TASK gives orthorhombic MgHgTe₂ (Pmn2₁, orthorhombic) a calculated band gap of 1.48 eV.

HSE06 predicts that BaRuIn3 (Pm-3m) has a calculated band gap of 0.00 eV.

M06-HF predicts that triclinic NbTe₂Br₂ (P1̄, triclinic) has a calculated band gap of 5.87 eV.

DD-RSH-CAM predicts that triclinic ZnHgIn₂F₁₀ (P1̄, triclinic) has a calculated band gap of 7.82 eV.

HSE06 gives AlB2-type calcium disilicide a calculated band gap of 0.00 eV. Measurements on CaSi2 (3-layer polytype, R-3m) find a band gap of 0 eV (metallic, no gap).

rVV10 gives Cu2CrBr6 (R-3) a calculated band gap of 0.00 eV.

DD-r2SCANH predicts that Sb4O2S2TeSe (Cm) has a calculated band gap of 1.33 eV.

AM05 gives orthorhombic Mn₅SbAs₄ (Immm, orthorhombic) a calculated band gap of 0.00 eV.